DFT results

tetragonal InAlSb$_{2}$ in P-4m2 (at p = 2 GPa) was studied in DFT-PBEsol, where its average volume per atom equals 30.6 Å³/atom.

TiMn2B4 in Immm was studied in PET-OMat-S (machine-learned potential), where its average volume per atom equals 8.5 Å³/atom.

orthorhombic Bi$_{2}$S$_{3}$ in Pccn was studied in DFT-PBEsol, where its average volume per atom equals 27.2 Å³/atom. When Bi2S3 (Pnma) is measured, the volume is 25.36 Å³/atom (diffraction).

Within DFT-r2SCAN, rhombohedral CdZn$_{3}$Se$_{2}$Te$_{2}$ in R3m is found to have an average volume per atom of 27.1 Å³/atom.

Sn2SiGe5C2 in Cm (+2% biaxial strain in the (001) plane) was studied in DFT-r2SCAN, where its average volume per atom equals 20.1 Å³/atom.

Within DFT-PBEsol, Y4PtGa3 in Imm2 (at 2 GPa) is found to have an average volume per atom of 22.2 Å³/atom.

Within r2SCAN+D3(BJ), orthorhombic AgC$_{4}$N$_{3}$ in Ima2 (at p = 2 GPa) is found to have an average volume per atom of 13.8 Å³/atom.

Within DFT-r2SCAN, cubic Ti$_{6}$NiIn in Pm-3 (at p = 1.5 GPa) is found to have an average volume per atom of 16.2 Å³/atom.

Within DFT (LDA), cubic CsPbCl$_{3}$ (+1% [110] uniaxial strain) is found to have an average volume per atom of 33.4 Å³/atom. In experiments on unstrained CsPbCl3 (Pm-3m), the volume is 35.22 Å³/atom (diffraction).

trigonal MoCrGaC in P-3m1 was studied in DFT-r2SCAN, where its average volume per atom equals 12.0 Å³/atom.

trigonal Hg$_{3}$Zn$_{3}$S$_{2}$Se$_{4}$ in P3m1 was studied in DFT-r2SCAN, where its average volume per atom equals 25.0 Å³/atom.

Within r2SCAN+rVV10, tetragonal Nb$_{5}$CoZn$_{4}$ in P4/mmm is found to have an average volume per atom of 15.5 Å³/atom.